SrCaNi$_5$Zn$_5$ in Cmm2, no. 35, +3% [100] uniaxial strain
functional: PBEsol
calculated band gap: 0.00 eV

ordered Ba$_{0.5}$Sr$_{0.5}$Hf$_{0.5}$Zr$_{0.5}$O$_3$ in F-43m, no. 216, biaxial ε$_∥$ = -2%, (001) plane
functional: PBE
calculated band gap: 3.40 eV

MgPb2S2Se in Imm2, +1% biaxial strain in the (100) plane
functional: optB86b-vdW
calculated band gap: 0.71 eV

NaLaHf2O6 in Fm-3m
functional: revPBE
calculated band gap: 2.58 eV

ordered W$_{0.75}$Mo$_{0.25}$Se$_2$ in Pmm2, no. 25, biaxial ε$_∥$ = +2%, (010) plane
functional: optB88-vdW
calculated band gap: 0.77 eV

MoSSe in P3m1, no. 156, biaxial ε$_∥$ = -0.75%, (0001) plane
functional: r²SCAN
calculated band gap: 0.81 eV
experimental value: MoSSe (P3m1): optical gap 1.68 eV (film, 1 layer, photoluminescence)

MgZn3O4 in P3m1, -1% biaxial strain in the (0001) plane
functional: PBEsol+D3
calculated band gap: 1.31 eV
experimental value: MgZn3O4 (alloy, P63mc): band gap 3.83 eV (film, optical absorption)

La2Zr2O7 in Fd-3m
functional: LDA
calculated band gap: 3.85 eV

tin monoxide (SnO), isolated sheet
functional: r²SCAN
calculated band gap: 2.51 eV

rhombohedral perovskite BiAlO$_3$, biaxial ε$_∥$ = -1%, (0001) plane
functional: PBEsol
calculated band gap: 2.76 eV

L1₂-ordered AgPt$_3$, -4.5% [001] uniaxial strain
functional: rSCAN
calculated band gap: 0.00 eV

ordered CuGa$_{0.5}$Al$_{0.5}$O$_2$ in P-3m1, no. 164
functional: r2SCAN+rVV10
calculated band gap: 1.73 eV
experimental value: CuGa0.5Al0.5O2 (alloy, R-3m): band gap 2.84 eV (optical absorption)

magnesium germanium arsenide (MgGeAs$_2$) in P3m1, no. 156
functional: LDA
calculated band gap: 0.00 eV

α-lead dioxide, (100) plane strained biaxially by +2%, remaining dimensions unchanged
functional: LDA
remark: doubtful: it relaxed to a cell whose proportions differ from the given one's by over 8%
calculated band gap: 0.00 eV
experimental value: unstrained PbO2 (β, P42/mnm): optical gap 1.7 eV

HfTi$_4$V$_2$N$_7$ in R3m, no. 160
functional: rVV10
calculated band gap: 0.00 eV

GeSi7 in P-43m
functional: PBEsol0
calculated band gap: 1.54 eV

ordered Ga$_{0.5}$Al$_{0.5}$P$_{0.25}$As$_{0.75}$ in Cm, no. 8, ε = +2% along [100], all other strain components zero
functional: HSE06@PBE
calculated band gap: 1.73 eV

Ni$_2$CuAl in P3m1, no. 156
functional: PBE
calculated band gap: 0.00 eV

BaPbZr$_2$O$_6$ in P4/mmm, no. 123, +1.6% [001] uniaxial strain
functional: PBEsol
calculated band gap: 3.17 eV

Ga5AlAs6 in P3m1, +1.6% uniaxial strain along [1-100], other dimensions held
functional: HSE06@PBE
calculated band gap: 0.79 eV

ordered Ga$_{0.5}$Al$_{0.5}$As$_{0.5}$Sb$_{0.5}$ in R3m, no. 160
functional: HSE06
calculated band gap: 1.23 eV

HgBiSe2S, sheet
functional: HSE06@PBE
calculated band gap: 1.32 eV

Li$_2$SrNb$_2$O$_7$ in I4/mmm, no. 139, biaxial ε$_∥$ = -1%, (001) plane
functional: r²SCAN
calculated band gap: 1.99 eV

1T-platinum diselenide in P-3m1, no. 164
functional: PW91
calculated band gap: 0.00 eV
experimental value: PtSe2 (1T, P-3m1): band gap 0.62 eV (film, bilayer, scanning tunneling spectroscopy)